Fe8N (I4/mmm) / r²SCAN / average volume per atom: 11.2 A^3/atom
ordered Na0.25Li0.75Cl (I-42m) / HSE / average volume per atom: 22.6 A^3/atom
MgPdCd (P-3m1) / r²SCAN / average volume per atom: 17.4 A^3/atom
CsCrCl3 (Pm-3m) / r²SCAN+U+rVV10 / average volume per atom: 25.2 A^3/atom; vs experiment: CsCrCl3 (P63mc): volume = 28.38 Å³/atom (diffraction)
Li3I2Br (P42/mmc) / GGA-PBE / average volume per atom: 38.4 A^3/atom
Mn5Co2Ga (Pmn21) / r²SCAN / average volume per atom: 13.1 A^3/atom
TlAgCdSe2 (Pnma) / r²SCAN+rVV10 / average volume per atom: 25.5 A^3/atom
CsMnP (P4/nmm) / r²SCAN+rVV10 / average volume per atom: 26.3 A^3/atom; vs experiment: volume = 26.67 Å³/atom (diffraction)
Zr2I3Br (P21/m) / r²SCAN+rVV10 / average volume per atom: 30.7 A^3/atom
Fe2Be (I4/mcm) / GGA-PBE / average volume per atom: 10.0 A^3/atom
WNi2Os (Pmmn) / r²SCAN / average volume per atom: 12.6 A^3/atom
K2BaTe2 (P-3m1) / r²SCAN / average volume per atom: 44.0 A^3/atom
Tl2AgBiF6 (P21/c) / r²SCAN / average volume per atom: 19.0 A^3/atom
TiS2 (C2/m) / GGA-PBE / average volume per atom: 19.7 A^3/atom; vs experiment: TiS2 (P-3m1): volume = 18.96 Å³/atom (diffraction)
K3Pd(CN)3 (P-62m) / r²SCAN / average volume per atom: 21.7 A^3/atom
Cu3VO4 (I-42m) / GGA-PBE / average volume per atom: 11.9 A^3/atom
V9Si6N2 (P312), no spin / r²SCAN / average volume per atom: 12.1 A^3/atom
Li3AlF6 (P-31m) / r²SCAN+U / average volume per atom: 9.4 A^3/atom
palmierite-type Ba3V2O8 / GGA-PBE / average volume per atom: 16.3 A^3/atom; vs experiment: volume = 15.79 Å³/atom (diffraction)
Rb2TeO4 (I4/mmm) / r²SCAN / average volume per atom: 16.1 A^3/atom
K2ZrF6 (C2/c) / r²SCAN / average volume per atom: 14.4 A^3/atom; vs experiment: volume = 14.49 Å³/atom (295 K, diffraction)
BeThF6 (Fm-3m) / r²SCAN / average volume per atom: 15.8 A^3/atom
Zr2Bi (C2/m) / GGA-PBE / average volume per atom: 24.0 A^3/atom
NaCaAsO4 (Pnma) / r²SCAN / average volume per atom: 14.2 A^3/atom; vs experiment: volume = 14.32 Å³/atom (173 K, diffraction)
K2NiF4-type K2FeF4 / HSE / average volume per atom: 16.3 A^3/atom
Fr5Cu4O9 (Immm) / r²SCAN / average volume per atom: 23.8 A^3/atom
ordered Cd0.5Zn0.5F2 (I41/amd) / r²SCAN / average volume per atom: 11.7 A^3/atom
cubic NO2 (Im-3) / r²SCAN+D4 / average volume per atom: 12.7 A^3/atom; vs experiment: volume = 12.94 Å³/atom (100 K, diffraction)
MnTeO5 (P-1) / r²SCAN+U / average volume per atom: 10.4 A^3/atom
NaLi3CrO5 (P-1) / r²SCAN / average volume per atom: 9.4 A^3/atom
Mn7As8 (P-3m1) / r²SCAN / average volume per atom: 17.8 A^3/atom
Li8ZrO6 (R-3) / r²SCAN / average volume per atom: 8.8 A^3/atom